First-principles data

Crystal	Space group	System	Method	Remark	Result	expt.
LaCr2SiGeC	P4mm, no. 99	-	DFT (PBEsol)	-	bulk modulus 155 GPa	-
BePb3Te3S	R3m, no. 160	at the lattice parameters of BeHg3Te3S	TPSS	-	average DOS within approximately ±0.2 eV of the Fermi level 0.317 states/eV per atom	-
MnFe3Ni8	Fmmm	-	DFT (PBEsol)	-	net magnetic moment μ 1.32 μB/atom	-
Ni6Pd2Sn3Sb	Pmm2	+0.5% uniaxial strain along [001]	SevenNet-l3i5 (machine-learned potential)	-	strain energy per atom 0.142 meV/atom; uniaxial stress (tension positive) 0.563 GPa	-
C13H11Br2N2Sb	Cm, no. 8	pressure: 2 GPa	DFT-LDA	-	calculated bandgap energy 1.85 eV	-
C18H8N4O2	C2/m, no. 12	-	vdW-DF3-opt2	-	V/N 9.4 A^3/atom	volume 10.04 Å³/atom (296 K, diffraction)
NaBe4As2P	C2/m, no. 12	-	DFT (PBEsol)	doubtful: it relaxed to a cell whose proportions differ from the given one's by over 8%	V/N 15.1 A^3/atom	-
WFeNi6	P4/mmm, no. 123	pressure: 10 GPa	DFT (PBEsol)	-	relative volume variation -3.713 %	-